DFT results

## L12 TmIn3
r2SCAN results
remark: 4f moments left out
magnetization M: 0.0 μB per atom

## ZnSeO3 (Pnma)
r2SCAN results
cell volume per atom: 11 A^3/atom
expt.: ZnSeO3 (Pbca): volume = 13.40 Å³/atom (diffraction)